Computed values

1. FeGe2Mg (Cmcm, No. 63): r2SCAN volume 16 Å³ per atom
2. Lu2Se3 (C2/m): r2SCAN+rVV10 formation energy -2.0 eV per atom
3. Ruddlesden-Popper Ba2O4Pb: HSE06 with spin-orbit coupling theoretical band gap 2.5 eV; vs experiment: band gap 1.45 eV (powder, diffuse reflectance)
4. Cl5O3PS (P1, No. 1): r2SCAN+D4 magnetic moment 0.0 μB per atom
5. KS4YZr (Pmma, No. 51): r2SCAN+rVV10 volume 28 Å³ per atom
6. GeMnNiO4 (Imma, No. 74): r2SCAN+U volume 11 Å³ per atom
7. AsCl6Cs2Tl (Fm-3m, No. 225): r2SCAN electronic permittivity by r2SCAN 4.55
8. Bi2O12Th3Y2 (I4/mmm, No. 139): r2SCAN+rVV10 volume 15 Å³ per atom
9. Na2O7Zn6 (P-6, No. 174): HSE06 theoretical least direct gap 2.69 eV
10. IOTl3 (P63/mmc, No. 194): r2SCAN+rVV10 density 8.80 g/cm³, energy above competing phases -8 meV/atom, cohesive energy 2.98 eV/atom
11. MoO3-II (P21/m, No. 11): r2SCANh theoretical least direct gap 4.17 eV, density 4.61 g/cm³, energy above competing phases 25 meV/atom; vs experiment: MoO3 (Pnma): density 4.7 g/cm³ (given as relative density); MoO3 (orthorhombic alpha-MoO3, Pnma): smallest direct gap 3.2 eV (nanostructure, diffuse reflectance spectroscopy)
12. Al2ScZr5 (I4/mmm, No. 139): r2SCAN formation energy -0.3 eV per atom
13. ZnVBrCl3 (Pmc21): r2SCAN linear response magnon bandwidth by linear response 107 meV, Curie-Weiss temperature by linear response -403 K, magnon speed by linear response 41.2 km/s
14. SV (P-6m2, No. 187): PBE magnetic moment 0.0 μB per atom
15. double perovskite F6InK2Li: r2SCAN volume 14 Å³ per atom
16. Ce2HfO6Yb (P21/c, No. 14): r2SCAN+U largest atomic moment 0.98 μB, magnetisation 0.16 T, lead of parallel spins over the best other order 2 meV per magnetic atom
17. CaF6Ir (R-3, No. 148): r2SCAN (remark: the magnetic order is undecided) largest atomic moment 0.52 μB, magnetisation 0.10 T, lead of parallel spins over the best other order 0.0 meV per magnetic atom
18. KMn4AsS3 (Amm2): r2SCANh theoretical band gap 2.3 eV
19. Cs2PdSe4 (Ibam, No. 72): r2SCAN+rVV10 magnetic moment 0.0 μB per atom
20. Na2O6RuTa (P21/c, No. 14), j: 0.88, double counting: following, kelvin: 600: PBEsol+DMFT at 600 K with J = 0.88 eV magnetic ions' share of the states at the poorer edge of the gap by DMFT, taken as 0 if there is no gap or a wide band sets it 46 %
21. hexagonal OZr: PBE formation energy -2.6 eV per atom
22. Mn3Na5O8 (P1, No. 1): r2SCAN+U formation energy -1.9 eV per atom
23. skutterudite P3Rh: PBE bulk modulus 151 GPa
24. BaBe3Te4 (Ama2): r2SCAN+rVV10 volume 28 Å³ per atom